Computed values

Si2GeSn (P3m1), Al substitutional on Si (next to 1 Si and 3 Sn), 1/18 substitution / PET-OMat-S (machine-learned potential) / substitutional energy 0.45 eV
Zn2SSe (P63mc), Al substitutional on Zn (next to 1 S and 3 Se), 1/16 substitution / r2SCAN meta-GGA / calculated widest gap in the density of states around E_F 2.017 eV / calculated HOMO-LUMO gap 0.000 eV
rocksalt zirconium carbide (Fm-3m), neutral N at an interstitial site, 32-atom simulation cell / DFT (PBEsol) / electronic density of states near the Fermi level (within about 0.4 eV) 0.235 states/eV per atom
rocksalt lead selenide / PET-OMat-S (machine-learned potential) / volume 30.0 Å^3/atom; vs experimental value: volume 28.45 Å³/atom (120 K, diffraction)
α-ThSi2-type strontium disilicide, (110) facet, 6.3 Å thick film / PBE+D4 / work function φ 3.35 eV
Hf3TiC2N2 (P4mm), neutral C antisite on the N site (next to 5 Hf and 1 Ti), 32-atom simulation cell / PW91 / electronic density of states near the Fermi level (within about 0.4 eV) 0.238 states/eV per atom
Na2PS3 (C2/m), (110) surface, 5.6 Å film / DFT (PBE) (remark: doubtful: it includes the strain energy of another functional's geometry) / surface energy 0.15 J/m2
TiF4 (titanium tetrafluoride) (I4/mmm) / PBE0 / calculated energy band gap 5.68 eV
IrPtSi2 (Pmn21), (100) facet, 5.3 Å thick film / r2SCAN meta-GGA / surface energy 2.01 J/m2
GeSb2Se4 (R3m), neutral Sb monovacancy (site 2 of 2), 28-atom supercell, referenced to the pure elements / PBE+D2 (remark: doubtful: it includes the strain energy of another functional's geometry) / formation energy 1.05 eV
GaAl2As3 (Imm2), (010) facet, 12.1 Å thick film / DFT (PBE) / calculated lowest direct bandgap 1.566 eV
Chevrel-phase Mo6TlSe8 / DFT (PBEsol) / electronic density of states near the Fermi level (within about 0.4 eV) 0.519 states/eV per atom
ZrWN2 (P-6m2), (11-20) facet, 7.3 Å thick film / DFT (PBEsol) / work function φ 2.94 eV
cristobalite-type germanium dioxide (P41212) / MACE-MPA-0+D3(BJ) (machine-learned potential) / volume 14.9 Å^3/atom; vs experimental value: GeO2 (P42/mnm): volume 9.21 Å³/atom (diffraction)
CaNi2Si2 (I4/mmm), neutral Ni monovacancy, 25-atom supercell, referenced to the pure elements / DFT (PBE) / formation energy 1.70 eV
Al4PN3 (P-43m) / DFT (PBE) / bulk modulus B 143 GPa
CaMg4O5 (R-3m), neutral Ca monovacancy, 40-atom supercell, referenced to the pure elements / r2SCAN meta-GGA (remark: doubtful: it includes the strain energy of another functional's geometry) / formation energy 8.03 eV
Al5PAs2Sb2 (P1), Si substituting for As (site 1 of 2), 1 in 6 / DFT-LDA (remark: doubtful: it includes the strain energy of another functional's geometry) / substitutional energy 1.80 eV
BN, Si substituting for B in a sheet, 1 in 16 / r2SCAN meta-GGA / total magnetic moment per cell 1 Bohr magnetons / maximum spin magnetic moment on a single atom 0.251 Bohr magnetons
SnC (tin carbide) (P63mc), neutral Sn monovacancy (site 2 of 2), supercell of 32 atoms, under tin-rich conditions / DFT (PBEsol) / formation energy 6.24 eV
In2Ga2PSb3 (Cm) / MACE-MPA-0 (machine-learned potential) / enthalpy of formation -0.14 eV atom⁻¹
cubic strontium fluoride, (110) facet, 8.2 Å thick film / SevenNet-0 (machine-learned potential) / surface energy 0.61 J/m2; vs experimental value: SrF2 (fluorite, Fm-3m): surface energy 0.42 J/m² (controlled cleavage)
In, (001) film, about 13 Å thick, with Al for the outermost In / DFT (PBEsol) / mean NN distance 2.915 Å / out-of-plane distance between the outermost atoms 9.602 Å / nearest-neighbour distance from a substitution site to the rest of the slab 2.813 Å
B20 manganese monosilicide / SevenNet-0 (machine-learned potential) / volume 11.6 Å^3/atom; vs experimental value: volume 11.84 Å³/atom (diffraction)